Computed values

L10 NiFe, under +4.5% shear between [001] and [110]; PBEsol; magnetic moment per atom: 1.6 Bohr magnetons per atom; vs experiment: unstrained Fe0.5Ni0.5 (alloy, Fm-3m): saturation moment per atom = 1.69 μB (experimental value quoted from Swartzendruber et al.)
Mn6CAs2 (P-31m), under 10 GPa pressure; r²SCAN (remark: doubtful); magnetic moment per atom: 2.1 Bohr magnetons per atom
Co2AgCu2In (P-6m2); r²SCAN; magnetic moment per atom: 0.5 Bohr magnetons per atom
Fe5Al6 (Immm), +1% (010) biaxial strain, out-of-plane dimension fixed; PBEsol; magnetic moment per atom: 0.4 Bohr magnetons per atom
PtNi6Au (P4/mmm), -2.25% biaxial strain in the (001) plane; r²SCAN; magnetic moment per atom: 0.6 Bohr magnetons per atom
WRuNi2Ge2 (P4mm); HISS; magnetic moment per atom: 0.3 Bohr magnetons per atom
HfTiVTe6 (P3m1), +1.6% biaxial strain in the (0001) plane; HSE06+D3(BJ) (remark: doubtful: the cells may be in different spin or electronic states, so their differences needn't come from the stated change); magnetic moment per atom: 0.1 Bohr magnetons per atom
corundum-type V2O3; LDA; magnetic moment per atom: 0.4 Bohr magnetons per atom
Co10CuNi (Cm); LDA; magnetic moment per atom: 1.3 Bohr magnetons per atom
Sr2RuZnO6 (I4/m); r2SCAN+D3(BJ)-ATM; magnetic moment per atom: 0.2 Bohr magnetons per atom
VRu4Ge3 (I4/mmm); BEEF-vdW; magnetic moment per atom: 0.1 Bohr magnetons per atom
Ru5Co2Ni5 (C2/m), lattice parameters set to Fe5Co2Ni5 values; HSE06; magnetic moment per atom: 0.9 Bohr magnetons per atom
MgFeSn (P4/nmm), ↑↓↑↓ spin order; WC; magnetic moment per atom: 0.0 Bohr magnetons per atom
Eu2CN2O2 (P-3m1); HSE06; magnetic moment per atom: 1.7 Bohr magnetons per atom
USiS (P4/nmm), +1.6% biaxial strain in the (001) plane; LDA; magnetic moment per atom: 0.5 Bohr magnetons per atom
Cr3Hf2Ta3C8 (P2/m); PBEsol; magnetic moment per atom: 0.3 Bohr magnetons per atom
CoCu15 (P-6m2); PBEsol (remark: doubtful); magnetic moment per atom: 0.1 Bohr magnetons per atom
ScTiMn4 (F-43m), spin-parallel state; LDA (remark: doubtful: a missing or small moment may come from starting with too little spin, or none); magnetic moment per atom: 0.0 Bohr magnetons per atom
CuRhF6 (P-31c); GAM; magnetic moment per atom: 0.2 Bohr magnetons per atom
hexagonal perovskite CsVCl3; PBEsol; magnetic moment per atom: 0.4 Bohr magnetons per atom
TaCo4Au (F-43m); PBEsol+SOC (remark: doubtful); magnetic moment per atom: 0.5 Bohr magnetons per atom
Fe7Pt3PdNi3 (P4mm); rev-vdW-DF2; magnetic moment per atom: 1.6 Bohr magnetons per atom
Ru4Co2PdNi (Amm2); AM05; magnetic moment per atom: 0.4 Bohr magnetons per atom
GdCoPbSi2 (Aem2), under 5 GPa pressure; PBEsol; magnetic moment per atom: 1.4 Bohr magnetons per atom